HSE06 predicts that gallium aluminum arsenide (GaAlAs₂) (Pmm2, No. 25) has a calculated energy gap of 1.96 eV.
TM predicts that the Nb-Ni-Cu-Al compound NbNi₂Cu₃Al₂ (P3m1, No. 156) has a calculated energy gap of 0.00 eV.
GW (G0W0 from r²SCAN) predicts that Hg₂TeS (P1, No. 1) ([100] axis strained uniaxially by +1.2%) has a calculated energy gap of 1.35 eV.
r2SCAN predicts that a sheet of SnMoTe4 has a calculated energy gap of 0.00 eV.
PBEsol predicts that Sc₅SiSeS₃ (Cm, No. 8) ((010)-plane biaxial strain: -3.6%) has a calculated energy gap of 0.00 eV.
GFN1-xTB (tight binding) predicts that SnC₁₂Si (R3m, No. 160) has a calculated energy gap of 0.00 eV.
HSE06+D3 predicts that Bi₂Sb₂STe₅ (P2/m, No. 10) ((001)-plane biaxial strain: +0.5%) has a calculated energy gap of 0.44 eV.
HSE06 gives Pb₅S₂Se₂Te (R3m, No. 160) a calculated energy gap of 0.89 eV.
PBEsol predicts that chalcopyrite silver indium selenide (I4̄2d, No. 122) ((110) in-plane biaxial strain of +1%, no out-of-plane cell relaxation) has a calculated energy gap of 0.00 eV. In the lab, unstrained AgInSe2 (chalcopyrite, I-42d) shows a band gap of 1.24 eV (300 K).
r2SCAN gives a 2D form of GeSb₂Te₄ (GST124) (uniaxial strain εxx = +2%, x ∥ shortest lattice vector) a calculated energy gap of 0.41 eV.
OFR2 predicts that the Hf-Rh-Hg compound Hf₂RhHg₃ (P4mm, No. 99) has a calculated energy gap of 0.00 eV.
PBE0 gives RaAg₂SiSe₄ (I222, No. 23) a calculated energy gap of 2.11 eV.
r²SCAN+D3(BJ) gives Hf2S3Te (C2/m) (-2% uniaxial strain along [010]) a calculated energy gap of 0.00 eV.
r²SCAN+rVV10 gives Ir₂Se₃ (iridium(III) selenide) (R3̄m, No. 166) a calculated energy gap of 0.00 eV.
r²SCAN0 gives strontium calcium gallium phosphide (Sr₂CaGa₂P₄) (P1, No. 1) a calculated energy gap of 2.58 eV.
HSE12 predicts that PF3 (P63mc) (at 4 GPa) has a calculated energy gap of 7.98 eV.
HSE06+D3 gives Pb₄H₆Cl₁₀Si₄ (P1̄, No. 2) (under an applied pressure of 4.5 GPa) a calculated energy gap of 2.59 eV.
r2SCAN predicts that Na2LiCa6N3Se3 (C2/m) (+3% biaxial strain in the (100) plane) has a calculated energy gap of 1.16 eV.
LDA predicts that RbAg₂PS₄ (I4̄2m, No. 121) (constrained to the KAg₂PS₄ lattice) has a calculated energy gap of 1.08 eV.
sX-LDA predicts that the Ti-Ta-Re compound TiTaRe₄ (F4̄3m, No. 216) has a calculated energy gap of 0.00 eV.
HSE06 gives Cu₂CdGeSeS₃ (Cm, No. 8) (ordered, space group Cm, 67% unlike pairs) a calculated energy gap of 1.52 eV.
HISS+SOC gives the Sc-Hf-Al compound ScHfAl₄ (F4̄3m, No. 216) a calculated energy gap of 0.00 eV.
mBEEF predicts that calcium arsenide (CaAs) (P6̄2m, No. 189) has a calculated energy gap of 0.28 eV.
r2SCAN gives the Sc-Pt-Co compound ScPtCo₂ (P4/mmm, No. 123) (two-up, two-down spin sequence) (remark: doubtful: it relaxed to a cell whose proportions differ from the given one's by over 8%) a calculated energy gap of 0.00 eV.
HSE06 gives HfZr2SiC4 (P3m1) a calculated energy gap of 1.75 eV.
LDA predicts that Nb₂GeSe₂ (R3̄m, No. 166) ([11̄00] axis strained uniaxially by -1.2%) has a calculated energy gap of 0.00 eV.
DD-r²SCANH predicts that Be3N2 (P63/mmc) (-1.5% biaxial strain in the (0001) plane) has a calculated energy gap of 5.46 eV. Experiment gives Be3N2 (Ia-3) a band gap of 3.8 eV (film, ellipsometry).
HSE06 predicts that the Ti-Nb-Pt compound Ti₃Nb₃Pt₂ (R32, No. 155) has a calculated energy gap of 0.00 eV.
HSE06+D3(BJ) predicts that C2H6Hg2O6S2 (C2/c) (at 4.5 GPa) has a calculated energy gap of 4.27 eV.
r2SCAN predicts that In₂Ga₂SeTe₃ (R3m, No. 160) ((0001)-plane biaxial strain: -2.4%) has a calculated energy gap of 0.00 eV.
HSE06 gives B2 nickel monoaluminide (Pm3̄m, No. 221) a calculated energy gap of 0.00 eV. As measured, NiAl (Pm-3m) has a band gap of 0 eV (CsCl structure, metallic, no gap).
HSE06 gives scandium bismuth oxide (ScBiO₃) (Cc, No. 9) ([001] axis strained uniaxially by -0.75%) a calculated energy gap of 3.71 eV.